DFT results

At the EAM (force field) level, tetragonal Ti-Mo-Cu compound TiMoCu2 [P4mm] (remark: doubtful: it relaxed to a cell whose proportions differ from the given one's by over 8%) shows a wavenumber of the lowest-lying optical phonon at the Brillouin zone centre (negative if imaginary) of 148.1 cm^-1.

According to MS2, rhombohedral YOF [R-3m] (remark: doubtful: it includes the strain energy of another functional's geometry) has a formation enthalpy of -4.04 eV/atom. Experiment gives it a formation enthalpy of -1235 kJ/mol (powder, 298 K, oxide melt drop solution calorimetry).

At the DFT-PBEsol level, trigonal Ga-Ni compound Ga3Ni2 [P-3m1] shows a ρ_ph(300 K) in the ab plane of 6.405 uOhm cm, a c-axis ρ_e-ph at 300 K of 9.241 uOhm cm, an e-ph coupling constant of 0.177 and a mean free path of electrons at 300 K of 19.38 nm.

At the PET-OMAD-S (machine-learned potential) level, Mg2Sr Laves phase shows a C44 of 11.61 GPa, a Voigt-Reuss-Hill Poisson ratio ν_VRH of 0.280, a polycrystalline longitudinal sound velocity of 4.081 km/s, a transverse elastic wave velocity in the polycrystal of 2.257 km/s and a Debye temperature from elastic constants of 239.9 K.

At the PW91 level, tetragonal ordered Mg0.5Zn0.5O [P4/mmm] shows a m_e* of 0.23 m₀.

At the MACE-MPA-0 (machine-learned potential) level, trigonal NbTaCN [P3m1] shows a C44 of 119.9 GPa, a Voigt-Reuss-Hill Poisson ratio ν_VRH of 0.315, a polycrystalline longitudinal sound velocity of 6.804 km/s, a transverse elastic wave velocity in the polycrystal of 3.534 km/s and a Debye temperature from elastic constants of 526.6 K.

At the DFT-PBEsol level, tetragonal Sb2AlP3 [I-4m2] shows a N(E) within ~0.2 eV of E_F of 0.259 states/eV per atom.

At the revPBE level, γ-titanium aluminide [P4/mmm] (under biaxial strain of +1.5% in the (001) plane) shows a wavenumber of the lowest-lying optical phonon at the Brillouin zone centre (negative if imaginary) of 262.0 cm^-1.

According to DFT-PBEsol, GaAl2AsSb2 [Cm] has a hole effective mass (harmonic mean over directions) of 0.142 m₀, a polycrystalline shear modulus in the Voigt-Reuss-Hill approximation of 32.54 GPa, an E_VRH of 82.33 GPa, a Voigt-Reuss-Hill Poisson ratio ν_VRH of 0.265 and a theoretical Vickers hardness (H_v, empirical model) of 4.914 GPa.

At the DFT-PBEsol level, tetragonal Nb-Co-Al compound NbCo2Al [P4/mmm] shows a volume of 12.4 Å^3/atom.

At the GW (G₀W₀@PBE) level, 2H-LiNbS2 [P63/mmc] (at 12 GPa) shows a theoretical minimum direct band gap of 2.055 eV.

According to DFT-PBEsol, tetragonal ordered Ga0.5Al0.5N [P4/mmm] (under biaxial strain of -1.2% in the (001) plane) has a transverse elastic wave velocity in the polycrystal of 5.731 km/s and a Debye temperature from elastic constants of 914.5 K.

According to DFT-PBEsol, cubic ruthenium diselenide [Pa-3] has a density of 8.294 g/cm³, a mean nearest-neighbor separation of 2.461 angstrom, a lattice parameter a of 5.919 angstrom and an average nearest-neighbor distance at the 6-coordinate Ru site of 2.461 angstrom. Measurements on it find a density of 8.25 g/cm³ (pyrite) and a = 5.92 Å (C2 (pyrite type)).

At the DFT-PBEsol level, beta-Sn [I41/amd] (+3% biaxial strain in the (001) plane) shows a ρλ figure of merit for basal-plane transport of 7.577 10⁻¹⁶ Ω m², a (ρλ)_c of 9.126 10⁻¹⁶ Ω m², an elastic strain energy of 15.42 meV/atom and a mean in-plane stress σ_∥ (positive = tensile) of 2.947 GPa.

At the LAK level, orthorhombic lithium palladium oxide Li2PdO2 [Immm] (-1.5% uniaxial strain parallel to [010]) shows a volume of 10.6 Å^3/atom. When unstrained Li2PdO2 (Immm) is measured, the volume is 10.41 Å³/atom (diffraction).

At the WC level, cubic Co-Cu-Al compound CoCuAl2 [Fm-3m] shows a volume of 12.0 Å^3/atom.